PBE+D3 gives a (112̄0)-oriented surface of wurtzite cadmium oxide in P6₃mc (7.3 Å film) a CBM depth below vacuum of 5.16 eV. B3LYP predicts that a two-dimensional structure of 2H-tungsten ditelluride (3 layers) has a CBM depth below vacuum of 3.27 eV. DFT-PBE gives a (010)-oriented surface of ordered Sc₀.₅In₀.₅N in Cmmm (18.3 Å film) a CBM depth below vacuum of 3.51 eV. AM05 gives a slab cut parallel to the (110) plane of MoCoSi (about 8 Å thick (on the ordered crystal's own axes)) a CBM depth below vacuum of 4.69 eV. PBE+D3(BJ) gives a sheet of CdZnCl4 in C2/m (2 layers) a CBM depth below vacuum of 3.91 eV. revPBE predicts that a (112̄0)-oriented surface of ordered Hg₀.₅Zn₀.₅Te in R3m (9.1 Å film) has a CBM depth below vacuum of 3.81 eV. PBE+D3 gives a (100)-oriented surface of β-gallium(III) oxide in C2/m (12.1 Å film) a CBM depth below vacuum of 5.05 eV. Experimentally, the (100) surface of Ga2O3 (C2/m) has an electron affinity of 4 eV (single crystal, (100) face, photoemission spectroscopy). DFT-PBE predicts that the (11-20) surface of MgCdSSe in P3m1 (6.3 Å film) has a CBM depth below vacuum of 3.72 eV. DFT-HSE06 gives a (001)-oriented surface of rutile titanium dioxide (4.4 Å film) a CBM depth below vacuum of 3.24 eV. As measured, TiO2 (rutile, P42/mnm) has an electron affinity of 3.9 eV (approximate). DFT (LDA) predicts that a two-dimensional structure of Sn₃PtSe₈ in C2/m (2 layers) has a CBM depth below vacuum of 5.24 eV. HSEsol predicts that a two-dimensional structure of GeSb₂Se₄ in R3m (1 layer) (remark: doubtful) has a CBM depth below vacuum of 4.81 eV. PBE+D3 gives a (112̄0)-oriented surface of AgAuIn₂O₄ in P6̄m2 (4.9 Å film) a CBM depth below vacuum of 4.53 eV. DFT-PBE predicts that a (112̄0)-oriented surface of CuInPI in R3m (10.3 Å film) has a CBM depth below vacuum of 3.92 eV. PBE+rVV10L predicts that a two-dimensional structure of MoSSe in Pm (2 layers) (remark: doubtful) has a CBM depth below vacuum of 4.34 eV. PW91 predicts that a two-dimensional structure of antimony(III) telluride in R3̄m (2 layers) has a CBM depth below vacuum of 3.46 eV. optB88-vdW predicts that a two-dimensional structure of palladium selenite in P2₁/m (1 layer) has a CBM depth below vacuum of 4.36 eV. HSE03 gives a (112̄0)-oriented surface of ordered PbS₀.₅Se₀.₅ in R3̄m (4.3 Å film) a CBM depth below vacuum of 3.07 eV. DFT (LDA) gives a two-dimensional structure of GST124 in R3m (1 layer) (remark: doubtful) a CBM depth below vacuum of 4.28 eV. DFT-r2SCAN gives a (010)-oriented surface of α-vanadium(V) oxide (11.6 Å film) a CBM depth below vacuum of 5.47 eV. Experiment gives V2O5 (Pmmn) an electron affinity of 6.46 eV. PBE0@PBE predicts that a (101̄0)-oriented surface of gallium nitride (5.6 Å film) has a CBM depth below vacuum of 3.33 eV. As measured, it has an electron affinity of 4.06 eV ((10-10) face, scanning tunnelling spectroscopy in vacuum). PBE0@PBE gives a sheet of BN in Fmm2 (2 layers) a CBM depth below vacuum of 0.74 eV. In experiments on BN (cubic, F-43m), the electron affinity is -0.3 eV. DFT-PBE predicts that a (100)-oriented surface of silica in Pna2₁ (10.2 Å film) has a CBM depth below vacuum of 4.50 eV. In experiments on SiO2 (amorphous), the electron affinity is 0.9 eV (298 K). HSE06@PBE predicts that a (0001)-oriented surface of beta-germanium nitride (4.6 Å film) has a CBM depth below vacuum of 5.36 eV. DFT-PBEsol gives a (101̄0)-oriented surface of Al₆C₃SeS₂ in P31m (5.2 Å film) a CBM depth below vacuum of 3.75 eV.